We ran r²SCAN on Hf₄Fe₃Ir in P4/mmm, no. 123 and found that its elastic constant C33 is 256.9 GPa, its elastic constant C44 is 71.91 GPa, its largest spin moment on one atom is 1.133 μB, its Poisson's ratio (Hill average) is 0.319, its longitudinal speed of sound in a polycrystal is 4.336 km/s and its transverse speed of sound in a polycrystal is 2.236 km/s.

We ran BLYP on Ca₂LuCo₇P₃ in I4̄m2, no. 119 and found that its density of states within about 0.4 eV of the Fermi level is 1.109 states/eV per atom, its spin polarisation near the Fermi level is -15.23 % and its largest spin moment on one atom is 0.817 μB.

When Lu3NbO7 in Pnma is calculated with r²SCAN, the hole mass (harmonic mean over directions) is 1.855 m_e, the shear modulus (Hill average) is 83.38 GPa, the Young's modulus (Hill average) is 210.8 GPa, the Poisson's ratio (Hill average) is 0.264 and the longitudinal speed of sound in a polycrystal is 5.471 km/s.

We ran rVV10 on Ti2Nb3Co5 in P4/mmm (on the lattice of Ti2Nb3Ru5) and found that its net moment is 0.72 μB/atom.

We ran PBEsol+DMFT on La₂FeCoO₆ in R3̄, no. 148 and found that its largest lasting moment of a d shell in the paramagnet is 4.493 μB and its largest instantaneous moment of a d shell is 4.553 μB.

When NbTiCo₁₀ in R3̄, no. 148 is calculated with GGA-PBEsol, the volume is 11.2 Å³/atom.

We ran GGA-PBEsol on Al2HfVN4 in R3m (on the lattice of Cr2HfVN4) and found that its density of states within about 0.2 eV of the Fermi level is 0.233 states/eV per atom.

We ran GGA-PBEsol on Sn3Si2 in R3m (+0.8% uniaxial strain along [11-20]) and found that its volume is 28.6 Å³/atom.

When AlAu3O6 in P-1 is calculated with DFT-LDA (remark: doubtful), the mean electron mass is 1.12 m_e.

When Co₂AuSn in P4/mmm, no. 123 ((100) in-plane biaxial strain of +2%, no out-of-plane cell relaxation) is calculated with PET-OMat-S (machine-learned potential), the energy relative to the unstrained cell is 10.92 meV/atom and the mean in-plane stress, positive in tension is 5.573 GPa.

We ran OFR2 on InGeP in R3m, no. 160 and found that its energy of formation is 0.06 eV/atom.

We ran GGA-PBEsol on Sc4LiAg3 in P4/mmm and found that its density of states within about 0.2 eV of the Fermi level is 0.952 states/eV per atom.

When Cd₂TaN₃ in C2/m, no. 12 (uniaxial strain ∥ [100]: +2.4%) is calculated with PET-OMAD-S (machine-learned potential), the energy relative to the unstrained cell is 4.467 meV/atom and the uniaxial stress, positive in tension is 4.705 GPa.

When ordered Ta₀.₅Nb₀.₅S₄ in P422, no. 89 is calculated with DFT-LDA (remark: doubtful: it includes the strain energy of another functional's geometry), the energy of formation is -0.99 eV/atom.

We ran HSE on TaCoNiAl₅ in Pmm2, no. 25 and found that its volume is 13.8 Å³/atom.

When CN₆O in Pnma, no. 62 (at 1 gigapascals) is calculated with HSE06+D3(BJ), the onset of strong absorption (10 per μm) is 4.882 eV, the reflectance at 589 nm is 10.03 %, the refractive index at 589 nm is 1.927, the extinction coefficient at 589 nm is 0.000, the refractive index at 193 nm is 1.016 and the extinction coefficient at 193 nm is 0.504.

When Mn₂Pt₃Pd₃ in P1, no. 1 is calculated with GGA-PBEsol, the volume is 14.3 Å³/atom.

We ran evGW0@r2SCAN on FeO₄ in I4̄2m, no. 121 (with the lattice vectors of RuO₄) and found that its theoretical smallest direct gap is 5.127 eV.

When S in C2/c (at 4 GPa) is calculated with rev-vdW-DF2, the theoretical smallest direct gap is 1.820 eV.

We ran rev-vdW-DF2 on HfMoSeTe3 in P-6m2 and found that its volume is 26.1 Å³/atom.

We ran DFT-LDA on Cd₂SnO₄ in Fddd, no. 70 and found that its hole mass (harmonic mean over directions) is 2.734 m_e.

We ran HSE on Sr2W3O8 in C2/m (remark: doubtful: it includes the strain energy of another functional's geometry) and found that its energy of formation is -2.23 eV/atom.

We ran optPBE-vdW on ordered Sn₀.₁Ge₀.₃Si₀.₆ in Imm2, no. 44 (+0.75% shear, axes [001] and [010]) and found that its energy relative to the unstrained cell is 0.240 meV/atom and its shear stress is 0.446 GPa.

When HfTaSnS₆ in P3m1, no. 156 (with the lattice vectors of HfTaSnSe₆) is calculated with DFT-LDA, the density of states within about 0.2 eV of the Fermi level is 0.314 states/eV per atom.

When K₂FeF₅ in P4/mmm, no. 123 is calculated with B1WC, the theoretical band gap is 3.88 eV.

When IF₅ in Cmc2₁, no. 36 ((001) biaxial strain, ε = +1%) is calculated with DFT-LDA, the volume is 14.1 Å³/atom. When unstrained IF5 (C2/c) is measured, the volume is 15.91 Å³/atom (diffraction).

We ran HSE on Sn₂SeO₅ in P4̄2₁c, no. 114 (with the lattice vectors of Sn₂SO₅) and found that its mean distance to the nearest neighbour is 1.825 Å and its mean distance from the Se site to its 4 nearest neighbours is 1.639 Å.

We ran EAM (force field) on Fe₂CoPt₈ in C2/m, no. 12 (remark: without LO-TO splitting) and found that its top optical phonon is 226 cm-1.

We ran r2SCAN+D3(BJ) on Pt2ZnGe2 in P-3m1 (at 6 GPa) and found that its density of states within about 0.2 eV of the Fermi level is 0.368 states/eV per atom.

When Na₂CrO₄ in R3̄, no. 148 ((0001) biaxial strain, ε = +1%) is calculated with r²SCAN, the static permittivity is 6.4.

We ran WC on SrTaNO₂ in Pmc2₁, no. 26 and found that its hole mass (harmonic mean over directions) is 0.717 m_e.

We ran SevenNet-l3i5 (machine-learned potential) on CuZr in Cm, no. 8 (uniaxial strain ∥ [001]: -4.5%) and found that its volume is 17.7 Å³/atom.